Calculated properties

Crystal  Symmetry  Case  Theory  Remark  Result  experiment
In2GaAl3As6 (indium gallium aluminum arsenide)  P1, #1  Si-on-Ga substitution (SiGa), 1 in every 4 substituted  DFT-HSE06  -  computed maximum gap around the Fermi energy 1.310 eV; computed energy gap between occupied and unoccupied states 0.000 eV  -
Mg2HfSnO6 (magnesium hafnium tin oxide)  R3, #146  neutral antisite Hf on the Sn sublattice (HfSn), 40-atom cell, μ_i = μ_i(pure element)  rev-vdW-DF2  doubtful: it includes the strain energy of another functional's geometry  E_f -5.60 eV  -
CrAl  P4/nmm  -  DFT-PBEsol  -  density of electronic states g(E) within roughly 0.2 eV on either side of the Fermi level 0.532 states/eV per atom; mean Fermi speed 3.408 10⁵ m/s  -
La3InO3  C2/m  neutral O interstitial, 28-atom cell  DFT-PBEsol  doubtful: it relaxed to a cell whose proportions differ from the given one's by over 8%  density of electronic states g(E) within roughly 0.4 eV on either side of the Fermi level 0.382 states/eV per atom  -
Y-Ru-In compound Y2RuIn3  P6_3/mmc, #194  -  DFT-r2SCAN  -  unit-cell edge length a 5.822 Å; c lattice constant 9.178 Å  -
Ba-Pt-Ni compound Ba2PtNi  R3m, #160  neutral H interstitial defect (H(i)), 28-atom host supercell  DFT (LDA)  -  density of electronic states g(E) within roughly 0.4 eV on either side of the Fermi level 0.819 states/eV per atom; total spin moment per cell 0.001 μ_B; maximum site-projected spin moment 0.001 μ_B  -
(11-20) Al3BN2P2 surface  P3m1, #156  film 4.9 angstroms in thickness  HSE12s  doubtful: this k-mesh is coarse for a metal  VBM depth below vacuum 5.79 eV  -
(010) LiLa2O3H surface  Immm, #71  film 7.5 angstroms in thickness  N12-SX  -  VBM depth below vacuum 4.93 eV  -
MnB  Cmcm  (100) surface, 4.4 Å film  DFT-PBEsol  -  WF 4.58 eV  -
WMoS2Se2  Pmm2, #25  F-on-S substitution (FS) (next to 1 Mo and 2 W), 1 in every 8 substituted  rVV10  -  computed maximum gap around the Fermi energy 0.428 eV; computed energy gap between occupied and unoccupied states 0.428 eV  WMoS2Se2 (alloy, P63/mmc): optical gap = 1.74 eV (nanostructure, UV-Vis absorbance)
Ca-Ag-Al compound Ca3Ag4Al7  P-1, #2  neutral Al vacancy defect (VAl) (10-fold site), 28-atom cell, μ_i = μ_i(pure element)  DFT-r2SCAN  -  E_f 1.32 eV  -
Ba5Bi2O2  P4/mmm  neutral O vacancy, 36-atom cell  DD-r²SCANH  doubtful  total spin moment per cell 0.000 μ_B  -